Simulation summary

compound	symmetry	system	experimental value	method	remark	result
Ca₃Ga₂Hf₂O₁₂Si	I4₁/acd, tetragonal	-	-	a hybrid's calculation of manganese's light (HSE06 ΔSCF on r2SCAN+U's structure, scaled to measurement)	-	energy of Mn²⁺'s emission 2.01 eV
IrSiV	F-43m, cubic	-	-	r2SCAN	-	shear modulus 89 GPa; Young's modulus 234 GPa
Cd₄SSeTe₂	I-4, tetragonal	-	-	HSE06	-	calculated least direct gap 1.55 eV; calculated band gap with spin-orbit coupling 1.37 eV
CdHoRbSe₃	Cmcm, orthorhombic	-	-	HSE06	4f levels left out	calculated least direct gap 3.01 eV
(103) Ge₂Sn surface	I4₁/amd, tetragonal	-	-	r2SCAN	-	surface energy 0.9 J/m2
CaLu₂Te₆Zr	Fdd2, orthorhombic	-	-	r2SCAN+rVV10	-	bulk modulus 36 GPa
(001) double perovskite tricalcium tungstate surface	-	-	-	band alignment in G0W0 (on r2SCAN's bands)	from the mean of two faces 1.0 eV apart; about 0.8 eV more on a face of like energy	ionisation energy by G0W0 at the most stable face 6.98 eV; electron affinity by G0W0 at the most stable face 1.67 eV
SrGa₂O₄ (strontium gallate)	P2₁, monoclinic	-	-	r2SCAN	-	hole self-trapping energy 1.01 eV; depth of the self-trapped hole's level 2.34 eV
NiS₃Sc₂	C2/c, monoclinic	-	-	r2SCAN	-	calculated band gap 0.6 eV
CuAlI4	I-4	-	-	the study of doping limits (r2SCAN+rVV10, against HSE06's band edges)	-	p-type doping limit above the valence-band top -0.06 eV; n-type doping limit below the conduction-band bottom 2.34 eV
Ba10(AsO4)6(O2)	P-3	-	-	r2SCAN	-	net moment 0.0 μB/atom
B₂K₃Nb₃O₁₂	Pmc2₁, orthorhombic	-	volume 13.17 Å³/atom (diffraction)	r2SCAN	-	volume 13 Å³/atom
GaInTe₆W₆	P-6, hexagonal	-	-	r2SCAN	-	density 9.40 g/cm³; energy above competing phases 131 meV/atom; cohesive energy 4.82 eV/atom
(102) GeO₆Sr₂Ti surface	P4/mmm, tetragonal	-	-	r2SCAN	-	surface energy 1.2 J/m2
(0001) MoN₄Si₂ surface	R3m, rhombohedral	-	-	r2SCAN+rVV10	-	surface energy 0.2 J/m2
MgTe₄Y₂	R-3m, rhombohedral	-	-	G0W0 with spin-orbit coupling	-	calculated band gap 2.1 eV
CaLiN	Pnma, orthorhombic	-	-	r2SCAN	-	density 2.39 g/cm³; energy above competing phases -38 meV/atom; cohesive energy 3.59 eV/atom
BaGaLuO₄	Pnma, orthorhombic	-	-	r2SCAN	-	electronic permittivity by r2SCAN 3.37
ReN2H	R3m	-	-	HSE06	-	calculated least direct gap 2.76 eV
DyRuSi2	Pbcm	neutral Dy vacancy, Dy-rich	-	r2SCAN	-	defect formation energy 4.2 eV
Ir₂Mn₃Sb₃	Imm2, orthorhombic	-	-	r2SCAN	-	net moment 1.4 μB/atom
NiGe2	Cmcm	-	-	r2SCAN	-	bulk modulus 86 GPa
Se₁₂SnTh₄Y₂	P-1, triclinic	-	-	G0W0 with spin-orbit coupling	-	calculated band gap 0.8 eV
GaNiSi	P4/nmm, tetragonal	-	-	r2SCAN	-	shear modulus 49 GPa; Young's modulus 133 GPa